HfZrC2 (space group #166), applied [1-100]–[0001] shear of +4.5% / optB88-vdW / D(E) averaged from about 0.2 eV below to about 0.2 eV above E_F 0.142 states/eV per atom / ΔE vs. the undeformed cell 15.13 meV atom⁻¹ / shear stress component 8.442 GPa
W3NbSi8 (space group #12) / PET-OMat-S (machine-learned potential) / G_VRH 153.3 GPa / E_Hill 368.1 GPa
FeCoNi (space group P2/m) / revTPSS / D(E) averaged from about 0.2 eV below to about 0.2 eV above E_F 0.754 states/eV per atom / spin polarisation in the vicinity of the Fermi level -61.10 % / highest spin magnetic moment among all atomic sites 2.705 Bohr magnetons
Li9P2N (space group #166), (10-10)-plane biaxial strain: -1.5% / optB86b-vdW / harmonic average of the effective mass of holes over crystal directions 0.956 mₑ
KInP2S7 (space group #5) / optB88-vdW / calculated energy gap 1.82 eV
HgCd2Te3 (space group #156) / PBEsol / volume per atom 34.4 A^3/atom
BiPb2TaO6 (space group #12) / r2SCAN / effective mass of electrons 0.46 mₑ
D022 TiAl3 (space group I4/mmm), -0.8% uniaxial strain along [110] / PBE / cell parameter a 3.831 Å / length of lattice vector c 8.627 Å / density ρ 3.379 g/cm3 / ⟨d_NN⟩ 2.698 Å / shortest Al nearest-neighbour distance 2.698 Å / distance from aluminum to the furthest atom in its first coordination sphere 2.884 Å [experimental value: unstrained TiAl3 (tI8, I4/mmm): a = 3.85 Å; unstrained TiAl3 (I4/mmm): density = 3.4 g/cm³]
Si7C6Ge (space group #160) / r2SCAN+rVV10 / cell parameter a 3.053 Å / length of lattice vector c 62.35 Å / density ρ 3.378 g/cm3 / ⟨d_NN⟩ 1.919 Å / shortest Ge nearest-neighbour distance 2.486 Å / distance from germanium to the furthest atom in its first coordination sphere 2.486 Å
Li4Au2GaPb (space group #160), (10-10)-plane biaxial strain: -3% / PBE / D(E) averaged from about 0.2 eV below to about 0.2 eV above E_F 0.286 states/eV per atom / ΔE vs. the undeformed cell 8.196 meV atom⁻¹ / average in-plane stress (tensile positive) -2.396 GPa
Ca2SnTeO6 (space group #12), (001)-plane biaxial strain: +1% / PBE+D3 / calculated energy gap 1.27 eV
MgO2 (space group Pa-3), -0.5% biaxial strain in the (110) plane / HSE06@PBE / calculated min. direct gap 6.716 eV [experimental value: MgO2 (Pa-3): optical gap = 4.41 eV (nanostructure, UV-Vis absorption)]
SnSi2CGe2 (space group #44) / PBEsol / distance from carbon to the furthest atom in its first coordination sphere 2.262 Å
Hf2SnSiO8 (space group #119), (001)-plane biaxial strain: +3% / LAK / effective mass of electrons 0.56 mₑ
PtPbSeTe (space group #123) / PET-OMAD-S (machine-learned potential) / volume per atom 23.9 A^3/atom
ZrGe2SiO8 (space group #12) / SevenNet-0 (machine-learned potential) / formation energy -2.24 eV atom⁻¹